| Crystal | Space group | Case | observed | Functional | Remark | Result |
|---|---|---|---|---|---|---|
| Sc4SnN2Se | P-6m2 | - | - | MACE-MPA-0 (machine-learned potential) | - | energy of formation -1.52 eV/atom |
| Hf2ScN | P63/mmc | +2.4% uniaxial strain along [11-20] | - | PET-OMAD-S (machine-learned potential) | - | lowest optical phonon at the zone centre (negative if imaginary) 35.55 cm⁻¹ |
| Ga3AlSb3N | Pmm2 | - | - | DFT-PBEsol | without LO-TO splitting | top optical phonon 486 cm-1 |
| TiPd2 | I4/mmm | - | - | SOGGA11 | - | lowest optical phonon at the zone centre (negative if imaginary) 121.6 cm⁻¹ |
| Sr2Ca2Ru4SiGe3 | I4mm | +1.6% biaxial strain in the (001) plane | - | DFT-PBEsol | - | density of states within about 0.4 eV of the Fermi level 0.422 states/eV per atom; energy relative to the unstrained cell 5.586 meV/atom; mean in-plane stress, positive in tension 2.687 GPa |
| PbSiO4 | P2/c | - | - | rVV10 | - | calculated smallest direct gap 0.884 eV |
| LaWN3 (lanthanum tungsten nitride) | P2_1/m | - | - | DFT-PBEsol | - | bulk modulus 100 GPa |
| HfPd6Zn | P4/mmm | - | - | DFT (LDA) | - | volume 14.4 Å³/atom |
| SnPb3S8 | R-3 | - | - | OFR2 | doubtful: the gap is so narrow that the bands may be inverted | mean electron mass 0.72 m_e |
| LaRhGe | P-6m2 | - | - | HISS+SOC | - | calculated band gap 0.00 eV |
| BCl | P4_2/nmc | at 1.5 GPa | BCl (P42/nmc) at ambient pressure: highest zone-centre phonon 1302 cm⁻¹ (Raman and infrared spectroscopy) | HSE06+D3 | without LO-TO splitting | top optical phonon 1406 cm-1 |
| K2NaLiSSe | Pmm2 | +0.5% biaxial strain in the (100) plane | - | DFT-r2SCAN | - | lattice constant a 4.536 Å; lattice constant b 4.575 Å; lattice constant c 7.372 Å; density 2.378 g/cm³; mean distance to the nearest neighbour 2.910 Å; shortest distance from K to its first shell of neighbours 3.253 Å |
| Hg4S2SeTe | Cm | - | - | SG4 | - | energy of formation -0.11 eV/atom |
| MgTe | F-43m | +0.8% biaxial strain in the (001) plane | unstrained MgTe (phase not stated): zone-centre TO phonon 235 cm⁻¹ (300 K, Raman spectroscopy) | DFT-r2SCAN | without LO-TO splitting | top optical phonon 238 cm-1 |
| Sn5C3Ge2 | I-4m2 | - | - | DFT-PBEsol | - | bulk modulus 86 GPa |
| Na2Sn2O5 | C2/m | - | - | DFT-PBEsol | - | volume 16.3 Å³/atom |
| PdSiS3 | C2/m | - | - | rVV10 | - | bulk modulus 30 GPa |
| Ni5Al | Cmmm | -1.5% uniaxial strain along [001] | - | MACE-MPA-0 (machine-learned potential) | - | lowest optical phonon at the zone centre (negative if imaginary) 162.9 cm⁻¹ |
| monoclinic wolframite-type CuWO4 | P2/c | +3% biaxial strain in the (010) plane, other dimensions held | unstrained CuWO4 (triclinic cuproscheelite, P-1): ordered moment 0.67 μB (for Cu) | DFT-r2SCAN | not the ground state | largest spin moment on one atom 0.705 μB |
| W2Se3Te | P-6m2 | - | - | HSE06+D3(BJ) | without LO-TO splitting | top optical phonon 324 cm-1 |
| quaternary Heusler MnCoNiSn | F-43m | +1% biaxial strain in the (001) plane | - | MACE-MPA-0 (machine-learned potential) | - | volume 13.8 Å³/atom |
| MgCdSi2As4 | I-4 | - | - | DFT-r2SCAN | - | volume 23.7 Å³/atom |
| Y4RuNi3 | P4/mmm | - | - | DFT-PBEsol | - | energy of formation -0.35 eV/atom |
| In2Se (indium(I) selenide) | P-3m1 | -1% biaxial strain in the (11-20) plane | - | DFT (LDA) | without LO-TO splitting | top optical phonon 140 cm-1 |